Computed values

At the HSE level, Va<sub>Nb</sub>[0] in KSrNb<sub>2</sub>O<sub>6</sub>F (space group Immm) (44-atom supercell) shows a computed maximum bandgap in the neighbourhood of the Fermi energy of 2.397 eV, a computed HOMO-LUMO gap of 2.397 eV, a net μ<sub>spin</sub> per cell of 1 Bohr magnetons and a largest local spin magnetic moment μ<sub>spin</sub> of 0.302 Bohr magnetons.
According to HSE, orthorhombic perovskite scandium orthoaluminate has a computed maximum bandgap in the neighbourhood of the Fermi energy of 6.610 eV and a computed HOMO-LUMO gap of 6.610 eV.
Measurements on AlN (F-43m) find a band gap of 5.34 eV (zincblende). At the DD-RSH-CAM level, AlN (aluminium nitride) (space group F-43m) shows a computed maximum bandgap in the neighbourhood of the Fermi energy of 5.601 eV and a computed HOMO-LUMO gap of 5.601 eV.
At the r2SCAN+D4 level, Va<sub>K</sub>[0] (8-fold site) in K<sub>2</sub>As<sub>3</sub> (space group Fmmm) (30-atom supercell) shows a computed maximum bandgap in the neighbourhood of the Fermi energy of 0.706 eV and a computed HOMO-LUMO gap of 0.000 eV.
At the HSE level, P<sub>C</sub> (site 2 of 3) in GaSi<sub>3</sub>C<sub>3</sub>N (space group Pm) (site fraction 1/12) shows a computed maximum bandgap in the neighbourhood of the Fermi energy of 3.261 eV and a computed HOMO-LUMO gap of 0.000 eV.
In experiments on undoped Pb5Ge3O11 (P3), the band gap is 3.2 eV (single crystal, approximate). At the DD-r2SCANH level, Bi substituting for Pb (site 7 of 9) in Pb5Ge3O11 (space group P3) (1 in 15) shows a computed maximum bandgap in the neighbourhood of the Fermi energy of 2.824 eV and a largest local spin magnetic moment μ<sub>spin</sub> of 0.044 Bohr magnetons.
According to LAK, Mn<sub>2</sub>FeTaO<sub>6</sub> (space group R3) has a computed maximum bandgap in the neighbourhood of the Fermi energy of 1.033 eV and a computed HOMO-LUMO gap of 1.033 eV.
At the HSE03 level, Va<sub>Se</sub>[0] (next to 3 Mg and 1 Mn) in BaMg<sub>2</sub>MnSe<sub>4</sub> (space group Cmcm) (32-atom supercell) shows a computed maximum bandgap in the neighbourhood of the Fermi energy of 1.576 eV, a computed HOMO-LUMO gap of 1.576 eV, a net μ<sub>spin</sub> per cell of 0.000 Bohr magnetons and a largest local spin magnetic moment μ<sub>spin</sub> of 4.597 Bohr magnetons.
According to HSE, Bi<sub>Sr</sub>[0] in SrCuBiSe<sub>3</sub> (space group P-1) (36-atom supercell) has a computed maximum bandgap in the neighbourhood of the Fermi energy of 0.597 eV and a computed HOMO-LUMO gap of 0.000 eV.
At the DD-r2SCANH level, BaCaZnSb<sub>2</sub> (space group Cmc2<sub>1</sub>) shows a computed maximum bandgap in the neighbourhood of the Fermi energy of 0.745 eV and a computed HOMO-LUMO gap of 0.745 eV.
According to GGA-PBEsol, P substituting for Se (site 2 of 3) in Ba2GeSe4 (space group P21/m) (1 in 16) (remark: doubtful) has a computed maximum bandgap in the neighbourhood of the Fermi energy of 0.576 eV.
According to r2SCAN+rVV10, Bi substituting for Sr in LiSrP (space group P-6m2) (1 in 8) has a computed maximum bandgap in the neighbourhood of the Fermi energy of 0.381 eV and a computed HOMO-LUMO gap of 0.000 eV.
According to HSE, Cd<sub>3</sub>Zn<sub>2</sub>S<sub>3</sub>Te<sub>2</sub> (space group Cm) has a computed maximum bandgap in the neighbourhood of the Fermi energy of 0.790 eV and a computed HOMO-LUMO gap of 0.790 eV.
At the DD-r2SCANH level, P<sub>O</sub> in Na<sub>2</sub>Ba<sub>2</sub>UO<sub>2</sub>S<sub>4</sub> (space group P-1) (site fraction 1/6) (remark: doubtful) shows a computed maximum bandgap in the neighbourhood of the Fermi energy of 1.907 eV.
At the BEEF-vdW level, W<sub>Ta</sub> in Ba<sub>3</sub>CoTa<sub>2</sub>O<sub>9</sub> (barium cobalt tantalate) (space group P-3m1) (site fraction 1/4) (remark: doubtful) shows a computed maximum bandgap in the neighbourhood of the Fermi energy of 0.532 eV.
At the HSE level, LaAs5 (space group P21/m) shows a computed maximum bandgap in the neighbourhood of the Fermi energy of 0.211 eV and a computed HOMO-LUMO gap of 0.211 eV.
Experimentally, LaVO4 (P21/c) has an optical gap of 3.4 eV (roughly, from a Tauc plot that assumes an indirect gap, at room temperature, by diffuse reflectance, on a polycrystal). At the HSE level, Cu substituting for V in tetragonal LaVO4 (space group I41/amd) (1 in 6) (remark: doubtful: two programs disagree under PBEsol) shows a computed maximum bandgap in the neighbourhood of the Fermi energy of 1.715 eV and a net μ<sub>spin</sub> per cell of 4 Bohr magnetons.
At the WC level, Sb<sub>Te</sub> (next to 2 Cd and 2 Zn) in CdZnTe<sub>2</sub> (space group C2) (with 16.7% antimony) shows a computed maximum bandgap in the neighbourhood of the Fermi energy of 0.518 eV and a computed HOMO-LUMO gap of 0.000 eV.
At the r2SCAN+rVV10 level, Cu<sub>i</sub>[0] in GaAl<sub>3</sub>P<sub>3</sub>As (space group Cm) (32-atom supercell) shows a computed maximum bandgap in the neighbourhood of the Fermi energy of 1.582 eV and a computed HOMO-LUMO gap of 0.000 eV.
At the r²SCAN level, KBe<sub>4</sub>As<sub>3</sub> (space group P4/mmm) shows a computed maximum bandgap in the neighbourhood of the Fermi energy of 0.806 eV and a computed HOMO-LUMO gap of 0.806 eV.
At the LDA level, Se substituting for Br (site 1 of 4) in CsTlBr4 (space group P212121) (3.12% Se) (remark: doubtful) shows a computed maximum bandgap in the neighbourhood of the Fermi energy of 0.569 eV.
According to HSE, Va<sub>H</sub>[0] in KCuH<sub>2</sub> (space group I-42d) (32-atom supercell) (remark: doubtful) has a computed maximum bandgap in the neighbourhood of the Fermi energy of 0.923 eV.
Experimentally, undoped CuGaTe2 (chalcopyrite, I-42d) has a band gap of 1.24 eV (direct). At the HISS level, Fe substituting for Cu in chalcopyrite CuGaTe2 (space group I-42d) (1 in 8) shows a computed maximum bandgap in the neighbourhood of the Fermi energy of 1.781 eV, a computed HOMO-LUMO gap of 1.781 eV, a net μ<sub>spin</sub> per cell of 3 Bohr magnetons and a largest local spin magnetic moment μ<sub>spin</sub> of 2.856 Bohr magnetons.
According to HSE, Cd<sub>i</sub>[0] in CdHgZn<sub>6</sub>Se<sub>8</sub> (space group P-42m) (32-atom supercell) has a computed maximum bandgap in the neighbourhood of the Fermi energy of 0.408 eV and a computed HOMO-LUMO gap of 0.306 eV.